Simulation summary

Compound  Space group  System  Method  Remark  Result  measured
Zr3Ti3AgIn  No. 146  -  SevenNet-l3i5 (machine-learned potential)  -  cell volume per atom 20 Å3/atom  -
Hf2Pb  No. 139  -  hybrid DFT (HSE06)  -  cell volume per atom 22 Å3/atom  -
CuHg2As2O8  No. 2  -  DFT (LDA)  doubtful: it includes the strain energy of another functional's geometry  formation enthalpy -0.9 eV atom⁻¹  -
BaTe  No. 221  -  vdW-DF3-opt2  without LO-TO splitting  highest Γ-point phonon frequency 74 cm-1  -
Cu2InGaS4  I-4  -  DFT (PBEsol)  without LO-TO splitting  highest Γ-point phonon frequency 339 cm-1  -
MoTa2W3  No. 123  -  EAM (force field)  -  minimum optical phonon frequency ω_min at the Γ point (imaginary modes negative) 82.57 cm-1  -
Ge2Bi2Se5  No. 160  -  r2SCAN+rVV10  -  formation enthalpy -0.3 eV atom⁻¹  -
Rb2PbCd2Te4  C2/m  on the lattice of Rb2PbCd2Se4  hybrid DFT (HSE06)  without LO-TO splitting  highest Γ-point phonon frequency 179 cm-1  -
K2NaInI4  P2/m  -  r2SCAN+rVV10  -  direction-averaged hole mass mh (harmonic mean) 1.128 mₑ  -
IrIn6  No. 123  (110) biaxial strain, ε = -3%  DFT (PBEsol)  without LO-TO splitting  highest Γ-point phonon frequency 173 cm-1  -
Ba2AlTaO6  No. 225  -  TASK  doubtful  direction-averaged hole mass mh (harmonic mean) 1.248 mₑ  -
Ta2Co3Ni  No. 166  -  SevenNet-l3i5 (machine-learned potential)  -  shear modulus (VRH average) 79.77 GPa; Hill-averaged Young's modulus 216.4 GPa; Γ-point frequency of the computational cell's topmost phonon branch 366.7 cm-1; polycrystalline Poisson's ratio ν (Hill average) 0.356; longitudinal wave velocity of the polycrystalline aggregate 5.240 km s⁻¹; isotropic aggregate VS 2.475 km s⁻¹  -
VNi2Si2  I4/mmm  -  rev-vdW-DF2+SOC  -  density of states within about 0.2 eV of the Fermi energy 0.583 states/eV per atom; maximum local spin moment 0.745 μB; largest absolute orbital contribution to an atom's magnetic moment 0.008 μB  -
Ag2Au2Sn  No. 8  -  MACE-MPA-0 (machine-learned potential)  -  isotropic aggregate VS 1.061 km s⁻¹; elastic-constant Debye temperature TD 133.9 K  -
Si3CGe2  No. 119  -2.4% strain applied along the [110] axis  hybrid DFT (HSE06)  -  energy relative to the unstrained structure 4.644 meV/atom; uniaxial normal stress (compression negative) -3.577 GPa  -
W3MoSe2Te6  P3m1  +1.2% uniaxial strain along [1-100]  optB88-vdW  -  calculated VBM–CBM gap 0.3 eV  -
InAl4P3As2  No. 160  external pressure of 1.5 GPa  GFN1-xTB (tight binding)  without LO-TO splitting  highest Γ-point phonon frequency 448 cm-1  -
MoPt3Zn2  No. 123  -  DFT (PBEsol)  -  density of states within about 0.2 eV of the Fermi energy 0.450 states/eV per atom; shear modulus (VRH average) 96.67 GPa; Hill-averaged Young's modulus 253.8 GPa; C11 430.4 GPa; C12 86.20 GPa; C13 177.5 GPa  -
SnGe3Pb8  No. 156  -  DFT (PBEsol)  -  density of states within about 0.4 eV of the Fermi energy 0.262 states/eV per atom; shear modulus (VRH average) 12.37 GPa; Hill-averaged Young's modulus 33.28 GPa; C11 53.05 GPa; C12 24.00 GPa; C13 28.45 GPa  -
alpha-SnS  Pnma  -  DFT (r2SCAN)  -  shear modulus (VRH average) 17.63 GPa; Hill-averaged Young's modulus 42.74 GPa; polycrystalline Poisson's ratio ν (Hill average) 0.212; longitudinal wave velocity of the polycrystalline aggregate 3.140 km s⁻¹; isotropic aggregate VS 1.898 km s⁻¹  shear modulus = 23.1 GPa (at room temperature, from the speeds of sound, on a sintered polycrystal), Young's modulus = 39.6 GPa (ultrasonic pulse echo), Poisson's ratio = 0.251 (polycrystal, 97% dense, ultrasonic longitudinal and transverse speeds), longitudinal speed of sound = 3715 m/s (ultrasonic pulse echo), transverse speed of sound = 1.701 km/s (ultrasonic pulse echo)
Ti2AgAl3  No. 65  +1.5% biaxial (010) strain at constant perpendicular cell length  AM05  -  density of states within about 0.2 eV of the Fermi energy 0.524 states/eV per atom  -
CuAl2AsS2  No. 119  lattice parameters set to CuGa2AsS2 values  PET-OMAD-S (machine-learned potential)  without LO-TO splitting  highest Γ-point phonon frequency 434 cm-1  -
LaYPdZn  No. 38  -  DFT (r2SCAN)  -  formation enthalpy -0.6 eV atom⁻¹  -
Sc6N3S2O  No. 12  -  SevenNet-l3i5 (machine-learned potential)  -  cell volume per atom 13 Å3/atom  -
Mg6CdO7  No. 166  -  PET-MAD-S 1.6 (machine-learned potential)  -  incompressibility 160 GPa  -
BaSr3SbBr5  No. 44  -2.4% biaxial (010) strain at constant perpendicular cell length  hybrid DFT (HSE06)  -  calculated VBM–CBM gap 2.0 eV  -
Fe4Al3Ge  P4/mmm  -  PBEsol+DMFT  -  largest persistent d-electron local moment in the paramagnet 0.541 μB; largest instantaneous d-shell moment m_inst 1.706 μB; quasiparticle mass enhancement 1.606  -
Ca3AgSn2  P4/mmm  -  hybrid DFT (HSE06)  -  formation enthalpy -0.5 eV atom⁻¹  -
D022 NbAl3  -  -  PET-OMAD-S (machine-learned potential)  -  formation enthalpy -0.4 eV atom⁻¹  -
Sr2Ir3Ge  No. 166  -  DFT (PBEsol)  -  density of states within about 0.2 eV of the Fermi energy 0.698 states/eV per atom; shear modulus (VRH average) 50.29 GPa; Hill-averaged Young's modulus 134.6 GPa; C11 232.9 GPa; C12 105.8 GPa; C13 89.83 GPa  -
Ga2Se2S  No. 8  -  evGW@r2SCAN  -  calculated VBM–CBM gap 2.5 eV  -
NaIn2I3  No. 71  (010) biaxial strain, ε = -1.5%  DFT (LDA)  without LO-TO splitting  highest Γ-point phonon frequency 155 cm-1  -